First-principles data

Formula	Space group	System	measured	Theory	Remark	Result
wurtzite-stannite Cu2ZnSnS4	-	-	Cu2ZnSnS4 (I-4): volume 20.02 Å³/atom (293 K, diffraction)	r2SCAN0	-	volume per atom 20 Å³ per atom
InAl4As3P2	Imm2	-	-	DFT-PBEsol	without LO-TO splitting	highest optical phonon frequency at Γ 425 cm⁻¹
Rb2CsKAg4S4	C2/m, no. 12	-	-	DFT-PBEsol	-	mh* (harmonic average over directions) 0.145 m_0; Hill shear modulus 19.16 GPa; Hill Young's modulus EH 48.97 GPa; Poisson's ratio (Hill) 0.278; longitudinal sound velocity vl (polycrystalline) 3.620 km s⁻¹
WRh3	P63/mmc, no. 194	-	volume 14.00 Å³/atom (diffraction)	DFT-PBEsol	-	volume per atom 14 Å³ per atom
half-Heusler TiPtGe	F-43m, no. 216	-	-	DFT-PBEsol	-	calculated energy band gap 0.9 eV
CdY2ScC	P4/mmm, no. 123	-	-	hybrid DFT (HSE06)	-	density of states within about 0.2 eV of the Fermi energy 0.467 states/eV per atom; Hill shear modulus 64.83 GPa; Hill Young's modulus EH 154.4 GPa; elastic tensor component C11 166.0 GPa; elastic tensor component C12 29.99 GPa; elastic tensor component C13 43.16 GPa
LuTaSe4	P2/c, no. 13	uniaxial strain ∥ [010]: -1%	-	hybrid DFT (HSE06)	-	a-axis length 6.489 angstrom; b-axis length 6.873 angstrom; cell length c 6.752 angstrom; mass density 7.622 g/cc; nearest-neighbor distance averaged over all atoms 2.561 angstrom; minimum distance from Lu to its nearest neighbors 2.846 angstrom
β-GaSe	-	uniaxial strain ∥ [1-100]: +0.75%	unstrained GaSe (P63/mmc): smallest direct gap 1.97 eV (powder, diffuse reflectance)	HSE06+D3	-	calculated smallest valence-to-conduction band gap at the same k-point 1.867 eV; energy relative to the unstrained structure 0.766 meV/atom; uniaxial stress (tension positive) 0.371 GPa
SrBaO4	C2/m, no. 12	-	-	DFT-PBEsol	-	minimum optical phonon frequency ω_min at the Γ point (imaginary modes negative) 52.94 cm⁻¹; average high-frequency dielectric constant 3.548; directionally averaged long-wavelength refractive index 1.884
MoCu4	I4/m, no. 87	-	-	vdW-DF2	-	volume per atom 14 Å³ per atom
zinc-blende HgSe	F-43m	-1% uniaxial strain along [111]	-	MACE-MPA-0 (machine-learned potential)	-	minimum optical phonon frequency ω_min at the Γ point (imaginary modes negative) 104.7 cm⁻¹
Sr2YAgS4	P2/m, no. 10	at the lattice parameters of Sr2YAgSe4	-	DFT-PBEsol	-	minimum optical phonon frequency ω_min at the Γ point (imaginary modes negative) -47.87 cm⁻¹; average high-frequency dielectric constant 6.016; directionally averaged long-wavelength refractive index 2.453